Computed values

Formula, Space group, System, Method, Remark, Result, experiment
Ga4NbO8, C2/m, -, DFT-PBEsol, -, density of states N(E) averaged over approximately E_F ± 0.4 eV 0.157 states/eV per atom, -
In4PAs2Sb, P-4m2, -, DFT (r2SCAN), -, formation energy -0.32 eV/atom, -
Co2Pt2Ni3Al7, P4/mmm, -1% biaxial strain in the (001) plane, DFT-PBEsol, -, "density of states N(E) averaged over approximately E_F ± 0.4 eV 0.434 states/eV per atom; energy difference ΔE with respect to the unstrained lattice 0.587 meV per atom; average in-plane normal stress (+ tensile, − compressive) -1.186 GPa", -
Cs2Ag2ZrSe4, C222, C222 order with 50% unlike pairs, PET-MAD-S 1.6+D3(BJ) (machine-learned potential), -, energy difference ΔE with respect to the C222 arrangement having 100% dissimilar-atom pairs 29.19 meV per atom, -
CsCl-type CoSi, Pm-3m, -1.5% biaxial strain in the (001) plane, r2SCAN+rVV10, -, "density of states N(E) averaged over approximately E_F ± 0.2 eV 0.469 states/eV per atom; avg. Fermi velocity v_F 2.812 10⁵ m/s; spin polarisation in the vicinity of the Fermi level -59.18 %; largest local spin magnetic moment μ_spin 0.885 μ_B; average in-plane normal stress (+ tensile, − compressive) -3.628 GPa", -
Hf6Sb2V, P-62m, under an applied pressure of 6 GPa, DFT (r2SCAN), -, V/N 20.1 Å3/atom, -
Cr7V, I4/mmm, under an applied pressure of 6 GPa, hybrid DFT (HSE06), -, incompressibility 311 GPa, -
Fe3Mo, Pm-3n, fixed CrFe3 cell, PBEsol+SOC, doubtful, density of states N(E) averaged over approximately E_F ± 0.2 eV 0.599 states/eV per atom; largest local spin magnetic moment μ_spin 2.018 μ_B; maximum absolute local orbital moment 0.060 μ_B, -
Fe2Pt, P-3m1, -, DFT (r2SCAN), -, V/N 13.4 Å3/atom, -
Co2IrNi2, P4/n, -, DFT (LDA), -, net magnetic moment μ 0.75 μB per atom, -
Fe5SnAl4, P4/mmm, on the lattice of Fe5GaAl4, DFT (LDA), -, density of states N(E) averaged over approximately E_F ± 0.2 eV 1.041 states/eV per atom; spin polarisation in the vicinity of the Fermi level -40.83 %; largest local spin magnetic moment μ_spin 0.657 μ_B, -
Ti2AsPSe8, C2/m, -3.6% biaxial strain in the (001) plane, r2SCAN+D3(BJ), -, "density of states N(E) averaged over approximately E_F ± 0.4 eV 0.316 states/eV per atom; energy difference ΔE with respect to the unstrained lattice 15.96 meV per atom; average in-plane normal stress (+ tensile, − compressive) -3.512 GPa", -
Hf3Au5, P4/mmm, -, PET-OMat-S (machine-learned potential), -, V/N 19.0 Å3/atom, -
SnTe5Zn4, R-3m, -, DFT (r2SCAN), -, formation energy -0.25 eV/atom, -
AsS2, C2/m, +2% uniaxial strain along [010], HSE06+D3, -, d_max from S to its first coordination shell 2.214 angstrom; average transverse strain -0.395 %, -
GeO4Zr, I41/amd, -, DFT-PBEsol, -, incompressibility 205 GPa, GeO4Zr (I41/a): bulk modulus = 238 GPa
Al3Mo2W3, Cmm2, -, hybrid DFT (HSE06), -, density of states N(E) averaged over approximately E_F ± 0.2 eV 0.344 states/eV per atom, -
L10 CoPt, P4/mmm, -, DFT-PBEsol, -, unit cell dimension a 2.655 angstrom; cell length c 3.667 angstrom; crystallographic density D_x 16.32 g cm⁻³; avg. NN distance r_NN 2.624 angstrom; minimum distance from Pt to its nearest neighbors 2.624 angstrom; d_max from Pt to its first coordination shell 2.655 angstrom, "a = 2.691, c = 3.684 Å (diffraction); CoPt (phase not stated): density = 15.7 g/cm³ (X-ray density)"
AlAsGa2Se3, Cm, -, PET-MAD-S 1.6 (machine-learned potential), -, formation energy -0.71 eV/atom, -
GaSc2N3, Cmcm, Cmcm order with 22% unlike pairs, hybrid DFT (HSE06), -, calculated band gap 1.97 eV, -
TaVAl6, Cmmm, -1% biaxial strain in the (010) plane, PET-OMat-S (machine-learned potential), -, V/N 15.2 Å3/atom, -
BiCa2O6Sc, Fm-3m, -, TM, -, V/N 13.8 Å3/atom, -
He, Im-3m, -, HSE06+D3, doubtful: two programs disagree under rVV10, crystallographic density D_x 0.516 g cm⁻³; avg. NN distance r_NN 2.558 angstrom; unit cell dimension a 2.954 angstrom; mean distance between the helium site and the 8 closest atoms 2.558 angstrom, -
Br2CsNa, P4/nmm, -, DFT-PBEsol, -, V/N 37.5 Å3/atom, -